DFT (r2SCAN) run on Mo4Ir3Rh (space group I4/mmm, #139) finished: density = 15.03 g/cm³, mean distance to the nearest neighbour = 2.746 Å, lattice constant a = 5.492 Å, lattice constant c = 7.791 Å, mean distance from Ir to its 12 nearest neighbours = 2.749 Å, mean distance from Rh to its 12 nearest neighbours = 2.749 Å
r2SCAN+D3(BJ)-ATM run on potassium metaniobate (space group Amm2, #38) (remark: without LO-TO splitting) finished: highest zone-center phonon = 598 cm⁻¹; vs experiment: highest zone-centre phonon = 600 cm⁻¹ (orthorhombic perovskite, ceramic, 300 K, Raman)